crystal, symmetry, theory, remark, magnetic moment [μB per atom], measured
lithium vanadium nitride (LiVN2), No. 33, HSE06, -, 0.00, -
Na2FeIO6, P21/c, HSE06, -, 0.00, -
Ni2GeO4, No. 227, r²SCAN, -, 0.00, -
CsLaYbTe3, Cmcm, PBE, -, 0.00, -
RaPtO3, P63mc, r²SCAN, -, 0.00, -
yttrium silver telluride (YAgTe2), No. 227, r²SCAN, -, 0.00, -
strontium gold chloride (SrAuCl), No. 129, r2SCAN+rVV10, -, 0.00, -
CuBr, R3m, rev-vdW-DF2, -, 0.00, -
Pa2Pt2In, P4/mbm, r²SCAN, -, 0.00, -
Au3Cl3F4, P-1, r2SCAN+rVV10, -, 0.00, -
YMnAl intermetallic, No. 189, r²SCAN, -, 0.51, -
lithium silver fluoride (Li2Ag5F12), No. 2, r²SCAN, -, 0.00, -
Pb6Al2Ge6O21, No. 150, r2SCAN+rVV10, -, 0.00, -
Mg2Cu3Si, P63/mmc, PBE, -, 0.00, -
perovskite YTiO3, Pnma, HSE06+D3, -, 0.20, "saturation moment per atom = 0.168 μB (orthorhombic GdFeO3-type perovskite, single crystal, 5 K, SQUID magnetometry)"
samarium rhodium germanide (SmRh2Ge2), No. 139, r²SCAN, 4f moments left out, 0.00, -
lithium chromium oxide (LiCr2O4), No. 10, r2SCAN+U, -, 0.71, -
potassium tungsten bromide (K2WBr6), No. 14, r2SCAN+U, the magnetic order is undecided, 0.22, -
Mg7Pd, C2/m, r²SCAN, -, 0.00, -
BOF, No. 38, r²SCAN, -, 0.00, -
calcium gallium selenide (CaGa2Se4), No. 82, r2SCAN+rVV10, -, 0.00, -
cesium neptunium oxide (CsNpO4), No. 14, PBE, -, 0.00, -
Gd2NHCl2, No. 49, PBE, -, 0.00, -
potassium iridium arsenide (K2IrAs2), No. 38, PBE, -, 0.00, -